Formula & Space group & System & Theory & Remark & Result & measured \\
\hline
AlBN2 & P-6m2 & - & HSE06@PBE & - & computed smallest direct gap 4.475 eV & - \\
TiNb3Mo2C3 & P3m1 & - & r2SCAN & - & density of states within about 0.2 eV of the Fermi level 0.503 states/eV per atom & - \\
rocksalt aluminum phosphide & #225 & - & HSE03 & - & computed band gap 0.00 eV & AlP (phase not stated): band gap = 2.45 eV (approximate) \\
ordered InTe0.5S0.5 & #11 & - & PET-OMat-S (machine-learned potential) & doubtful & formation energy -0.36 eV/atom & - \\
wurtzite cadmium telluride & - & - & PBE & - & lowest optical phonon at the zone centre (negative if imaginary) 23.85 cm⁻¹ & - \\
WMoSi & P3m1 & - & revTPSS & - & computed band gap 0.00 eV & - \\
Ba3Sr2Bi3 & #115 & - & PBE & - & density of states within about 0.2 eV of the Fermi level 0.606 states/eV per atom & - \\
Cd3SSe2 & #139 & - & PBEsol & - & formation energy -0.48 eV/atom & - \\
HfZr2TiN4 & C2/m & -1% uniaxial strain along [001] & PET-MAD-S 1.6 (machine-learned potential) & - & volume 11.4 Å³/atom & - \\
Sn2Al5 & #139 & - & r2SCAN+rVV10 & doubtful: it includes the strain energy of another functional's geometry & formation energy 0.20 eV/atom & - \\
lutetium tantalate (LuTaO4) & #13 & - & r2SCAN & doubtful: it includes the strain energy of another functional's geometry & formation energy -3.63 eV/atom & - \\
La2Y2Al2O9 & #156 & - & r2SCAN & - & density 5.545 g/cm³; mean distance to the nearest neighbour 2.142 Å; lattice constant a 3.604 Å; lattice constant c 17.40 Å; mean distance from the Al site to its 4 nearest neighbours 2.017 Å & - \\
CaSn2ZnO4 & #107 & - & PBE+D3(BJ) & - & mean electron effective mass 0.36 m_e & - \\
MnCo4Ni3 & #115 & - & PET-OMat-S (machine-learned potential) & - & formation energy -0.02 eV/atom & - \\
ordered GaAs0.75Sb0.25 & #38 & - & PET-MAD-S 1.6+D3(BJ) (machine-learned potential) & - & formation energy -0.36 eV/atom & - \\
rhombohedral lithium niobate & #161 & +0.75% biaxial strain in the (0001) plane & RPBE & - & volume 11.6 Å³/atom & unstrained LiNbO3 (R3c): volume = 10.62 Å³/atom (293 K, diffraction) \\
gamma-TiCu & - & - & PET-OMat-S (machine-learned potential) & - & volume 14.3 Å³/atom & volume = 14.22 Å³/atom (diffraction) \\
B2NP & #25 & at 1.5 GPa & GFN1-xTB (tight binding) & - & volume 11.7 Å³/atom & - \\
Zr3N & #167 & -0.75% biaxial strain in the (0001) plane & PBE+rVV10L & - & density of states at the Fermi level 0.830 states/eV per atom & - \\
Tl2In2IClBr2 & #99 & - & HSE06@PBE & - & computed smallest direct gap 2.111 eV & - \\
Sc7AlN8 & Cmmm & - & PBE & doubtful: it includes the strain energy of another functional's geometry & formation energy -1.84 eV/atom & - \\
ZrSi5C6 & P3m1 & - & GFN1-xTB (tight binding) & without LO-TO splitting & highest zone-center phonon frequency 833 cm-1 & - \\
Li2NbBiO6 & R3 & +2% uniaxial strain along [0001] & LDA & - & lattice constant a 5.285 Å; lattice constant c 14.25 Å; density 5.953 g/cm³; mean distance to the nearest neighbour 2.001 Å; shortest distance from Li to its first shell of neighbours 2.086 Å; longest distance from Li to its first shell of neighbours 2.298 Å & - \\
HfVAlC & #164 & P-3m1 order with 0% unlike pairs & MACE-MPA-0 (machine-learned potential) & - & volume 14.3 Å³/atom & - \\
willemite-II silicon nitride & #220 & -1.5% biaxial strain in the (111) plane, other dimensions held & SevenNet-0 (machine-learned potential) & - & energy relative to the unstrained cell 9.126 meV/atom; mean in-plane stress, positive in tension -10.29 GPa & - \\
ordered Mg0.5Zn0.5Cl2 & #65 & - & B3LYP & - & computed smallest direct gap 5.057 eV & - \\
Co6PtNi & #187 & +2% uniaxial strain along [11-20], other dimensions held & PBEsol & - & density of states within about 0.2 eV of the Fermi level 0.707 states/eV per atom; spin polarisation near the Fermi level -51.62 %; largest spin moment on one atom 1.711 μB; uniaxial stress, positive in tension 6.816 GPa & - \\
Al3B5N8 & #25 & at 2 GPa & rev-vdW-DF2 & - & longest distance from Al to its first shell of neighbours 1.876 Å; change in volume -4.792 % & - \\
ordered Mg0.5Zn0.5O & #166 & +2% biaxial strain in the (0001) plane, other dimensions held & PBEsol & - & energy relative to the unstrained cell 9.212 meV/atom; mean in-plane stress, positive in tension 7.707 GPa & - \\
NiS3 & Pmmm & - & r2SCAN & doubtful: it includes the strain energy of another functional's geometry & formation energy 0.15 eV/atom & - \\
ordered Sn0.125Si0.375Ge0.5 & #8 & - & r2SCAN & - & lattice constant a 14.93 Å; lattice constant b 3.998 Å; lattice constant c 6.939 Å; density 4.459 g/cm³; mean distance to the nearest neighbour 2.426 Å; β of the conventional cell 117.5 ° & - \\
Zr2TiSiO8 & #82 & - & PBE+U & doubtful & hole mass (harmonic mean over directions) 2.551 m_e & - \\